Simulation summary

When CdAg (Pm-3m) at ambient pressure is measured, the volume is 18.46 Å³/atom (diffraction). WC predicts that beta′-CdAg (P = 6 GPa) has a volume of 17.2 Å^3/atom. PET-OMAD-S (machine-learned potential) gives WSi3C4 [P3m1] (remark: without LO-TO splitting) a maximum zone-center phonon frequency (no LO-TO splitting) of 844 1/cm. PBEsol predicts that CaMg2Sb2 [P-3m1] has a bulk modulus B of 43 GPa. PET-OMAD-S (machine-learned potential) gives Ni3Si [Pm-3m] a volume of 10.4 Å^3/atom. As measured, RbH (Fm-3m) has a volume of 27.35 Å³/atom (298 K, diffraction). PET-OMAD-S (machine-learned potential) predicts that rock salt rubidium hydride [Fm-3m] has a volume of 26.1 Å^3/atom. LDA gives CaLa [P4/mmm] a calculated band gap Eg of 0.00 eV. revPBE gives hexagonal close-packed yttrium an average DOS within approximately ±0.2 eV of the Fermi level of 2.026 states/eV per atom. PBEsol predicts that delta′-dititanium nitride [I41/amd] has a room-temperature resistivity of 31.5 micro-ohm cm. PBEsol gives antifluorite Na2Se [Fm-3m] a νH of 0.248, a longitudinal sound speed in the polycrystalline material of 4.122 km/s, a transverse elastic wave velocity in the polycrystal of 2.384 km/s and a θD from elastic constants of 266.1 K. r2SCAN predicts that HfTaC2 [P-3m1] has a formation enthalpy of -0.52 eV/atom. LAK gives YB6 (yttrium hexaboride) [Pm-3m] ((001) biaxial strain, ε = +1.5%) an average DOS within approximately ±0.2 eV of the Fermi level of 0.121 states/eV per atom. In the lab, unstrained ZnS (P63mc) shows a hole mass of 1.4 m_e (along c, top). revPBE+D3(BJ) predicts that wurtzite zinc sulfide [P63mc] ((0001) biaxial strain, ε = +2%) has a harmonic average of the effective mass of holes over crystal directions of 0.405 m₀, a strain-induced change in total energy of 6.913 meV per atom and a mean in-plane stress σ∥ (positive = tensile) of 2.615 GPa. Experimentally, unstrained Ti (cph, P63/mmc) has a = 2.95, c = 4.68 Å. Experimentally, unstrained Ti (α (hcp), P63/mmc) has a density of 4.508 g/cm³ (298 K). PBEsol gives α-titanium ((0001) biaxial strain, ε = -1.5%) a lattice parameter along the a axis of 2.858 Å, a length of lattice vector c of 4.648 Å, a crystal density of 4.837 g/cc, a mean NN distance of 2.850 Å, a shortest Ti–neighbor distance in the first coordination shell of 2.850 Å and a longest center-to-vertex distance in the Ti coordination polyhedron of 2.858 Å. PBEsol0 predicts that RbLiSe [P4/nmm] (on the lattice of RbLiS) has a calculated minimum direct band gap of 4.642 eV. PBEsol predicts that SnSi7 [P-4m2] has a G_VRH of 53.08 GPa, a modulus of elasticity (Hill average) of 131.6 GPa, an elastic constant C11 of 162.0 GPa, an elastic constant C12 of 33.90 GPa and an elastic constant C13 of 57.17 GPa. Experiment gives Au (Fm-3m) a plasma energy of 8.9 eV (Drude fit with constant interband permittivity). BLYP predicts that fcc gold has an average DOS within approximately ±0.2 eV of the Fermi level of 0.295 states/eV per atom, a mean magnitude of the group velocity on the Fermi surface of 13.64 10⁵ m/s, a Drude plasma energy ħω_p averaged over directions of 8.595 eV and a (ρλ)_avg over directions of 9.156 10⁻¹⁶ Ω m². Measurements on unstrained ZnO (P63mc) find a volume of 11.90 Å³/atom (298 K, diffraction). Tersoff (force field) gives zinc blende ZnO ((111) biaxial strain, ε = -1%) a volume of 11.7 Å^3/atom. rev-vdW-DF2 gives AlBNAs [R3m] a calculated band gap Eg of 0.31 eV. PBEsol predicts that SnTiCd2O6 [R3] has a crystal density of 6.506 g/cc, a mean NN distance of 2.025 Å, a lattice parameter along the a axis of 5.380 Å, a length of lattice vector c of 14.89 Å, an average distance from Ti to its 6 nearest neighbors of 1.989 Å and an average distance from Sn to its 6 nearest neighbors of 2.084 Å. PBEsol gives ordered AlP0.5As0.5 [P-4m2] ((001) biaxial strain, ε = +1%) an electron band mass of 0.29 m₀. PET-OMAD-S (machine-learned potential) gives rutile iridium oxide (P = 6 GPa) a bulk modulus B of 313 GPa. PET-OMAD-S (machine-learned potential) gives Mo2Ta [I4/mmm] (at the lattice parameters of WMo2) a G_VRH of 92.71 GPa, a modulus of elasticity (Hill average) of 249.4 GPa, an elastic constant C11 of 433.0 GPa, an elastic constant C12 of 186.4 GPa, an elastic constant C13 of 190.6 GPa and an elastic constant C33 of 417.1 GPa. When CuAlS2 (I-42d) is measured, the band gap is 3.5 eV (chalcopyrite). HSE03 predicts that chalcopyrite CuAlS2 [I-42d] has a calculated band gap Eg of 2.90 eV. PET-OMAD-S (machine-learned potential) gives rutile ZnF2 [P42/mnm] a lowest optical phonon frequency at Γ (imaginary shown as negative) of -40.57 1/cm.